DFT results

a Pourbaix diagram (r²SCAN, with tabulated energies of ions and oxides) run on tetragonal Al₃₃Co₁₄Ti₁₂ [P4/mmm], pH: 7 finished: Pourbaix decomposition energy at pH 7 and 0 V = 2.94 eV/atom, proportion of atoms other than O and H forming aqueous or gaseous species at 0 V and pH 7 = 14 %, V(O-containing solid products)/V(parent) at pH 7, E = 0 V = 2.6
a Pourbaix diagram (r²SCAN, with tabulated energies of ions and oxides) run on orthorhombic ZrAsP [Pnma], pH: 7 finished: Pourbaix decomposition energy at pH 7 and 0 V = 1.88 eV/atom, proportion of atoms other than O and H forming aqueous or gaseous species at 0 V and pH 7 = 33 %, V(O-containing solid products)/V(parent) at pH 7, E = 0 V = 0.7